Simulation summary

Crystal  Space group  System  Theory  Remark  Result  measured
orthorhombic GaSc₂N₃  Cmcm, orthorhombic  +3% biaxial strain in the (100) plane  DFT-PBEsol  -  volume 12.8 Å³ per atom  -
rhombohedral calcium stannate (CaSnO₃)  R3̄, rhombohedral  -  HSE06+BSE  -  reflectance at 589 nm 11.43 %; refractive index at 589 nm 2.022  -
orthorhombic Fr₈ZrTiTe₈  Amm2, orthorhombic  -  DFT-r2SCAN  -  calculated smallest direct gap 1.986 eV  -
Pb4ZnSeTe4  I4/mmm  -  SevenNet-l3i5 (machine-learned potential)  -  shear modulus (Hill average) 14.50 GPa; Young's modulus (Hill average) 36.40 GPa; elastic constant C11 52.70 GPa; elastic constant C12 30.52 GPa; elastic constant C13 -1.52 GPa; elastic constant C33 64.20 GPa  -
V3Mn4Ga  Pmmm  -  DFT-r2SCAN  doubtful  lowest optical phonon at the zone centre (negative if imaginary) 99.47 cm⁻¹  -
tetragonal IrCu₂Ni  I4/mmm, tetragonal  -  DFT-r2SCAN  -  mean Fermi velocity 2.181 10⁵ m/s; spin polarisation near the Fermi level -61.03 %; largest spin moment on one atom 0.620 μB  -
monoclinic Sc₃S₄  C2/m, monoclinic  -2.25% biaxial strain in the (010) plane  DFT-r2SCAN  -  longest distance from Sc to its first shell of neighbours 2.606 Å; strain normal to the (010) plane 1.113 %  -
orthorhombic VPd₂  Immm, orthorhombic  -1% biaxial strain in the (010) plane  PET-MAD-S 1.6 (machine-learned potential)  -  energy relative to the unstrained cell 1.666 meV/atom; mean in-plane stress, positive in tension -1.920 GPa  -
cubic IrRh₇  Fm3̄m, cubic  -  DFT-PBEsol  -  formation energy -0.01 eV per atom  -
tetragonal TaNbPt  P4/nmm, tetragonal  -  DFT-r2SCAN  -  volume 17.2 Å³ per atom  -
Nb3Co8Pt  P3m1  -  PET-OMat-S (machine-learned potential)  -  lowest optical phonon at the zone centre (negative if imaginary) 58.20 cm⁻¹  -
orthorhombic FeCoPtNi  Pmmm, orthorhombic  +1% biaxial strain in the (001) plane  DFT-PBEsol  doubtful  mean Fermi velocity 3.564 10⁵ m/s  -
HfZrNb2N4  P3m1  -  rev-vdW-DF2  -  calculated band gap 0.00 eV  -
tetragonal Ni₃Cd  I4/mmm, tetragonal  on the lattice of Ni3Ga  DFT-PBEsol  -  density of states within about 0.2 eV of the Fermi level 1.277 states/eV per atom; mean Fermi velocity 1.770 10⁵ m/s; spin polarisation near the Fermi level -50.36 %; shear modulus (Hill average) 76.46 GPa; Young's modulus (Hill average) 211.6 GPa; elastic constant C11 358.1 GPa  -
rhombohedral cesium hexabromotantalate(V) (CsTaBr₆)  R3̄, rhombohedral  -  DD-RSH-CAM  -  calculated band gap 3.80 eV  -
monoclinic yttrium oxide  C2/m, monoclinic  +3% biaxial strain in the (010) plane  DFT-r2SCAN  -  volume 14.3 Å³ per atom  unstrained Y2O3 (Ia-3): volume 14.81 Å³/atom (diffraction)